Computed values

Compound & Space group & System & Method & Remark & Result & measured \\
\hline
ordered SrS$_{0.8}$Te$_{0.2}$ & I4/m, #87 & - & PBEsol & - & theoretical electronic band gap 2.05 eV & - \\
Ta-Rh-Ni compound TaRhNi$_{2}$ & P4/mmm, #123 & - & WC & - & theoretical electronic band gap 0.00 eV & - \\
Ta-Nb-Rh compound TaNb$_{2}$Rh$_{3}$ & P4/mmm, #123 & - & r2SCAN & - & E$_{form}$ -0.47 eV per atom & - \\
CuAu-type CuInS$_{2}$ & - & - & HSE06 & - & V/N 21.5 Å³ per atom & CuInS2 (I-42d): volume 21.22 Å³/atom (diffraction) \\
Ag2 O4 P1 Tl1 & I$\bar{4}$2m, #121 & in the Na$_{2}$TlPO$_{4}$ lattice & HLE16 & - & theoretical minimum direct band gap 3.936 eV & - \\
SrNi2Si & Pmmn & - & vdW-DF-cx & doubtful: it includes the strain energy of another functional's geometry & E$_{form}$ -0.51 eV per atom & - \\
Hf-Rh-Ni-Cu compound HfRhNiCu & Pmmm, #47 & - & PBEsol & - & lowest zone-centre optic mode frequency (negative when imaginary) 133.8 cm⁻¹ & - \\
RaSr2Se3 & P-3m1 & -1% biaxial strain in the (11-20) plane & vdW-DF2 & - & theoretical electronic band gap 2.17 eV & - \\
C1 In1 La1 N2 O2 & P3m1, #156 & in the LaYCN$_{2}$O$_{2}$ lattice & HSE06 & - & theoretical minimum direct band gap 3.407 eV & - \\
MgCdZnTeSe2 & C2 & - & HSE06 & - & bulk elastic modulus 49 GPa & - \\
Au1 Co2 Mn1 N1 & P4/mmm & - & r2SCAN+rVV10 & - & V/N 11.5 Å³ per atom & - \\
Hg4STe3 & P3m1 & - & PBEsol & without LO-TO splitting & top zone-centre optical mode 238 cm⁻¹ & - \\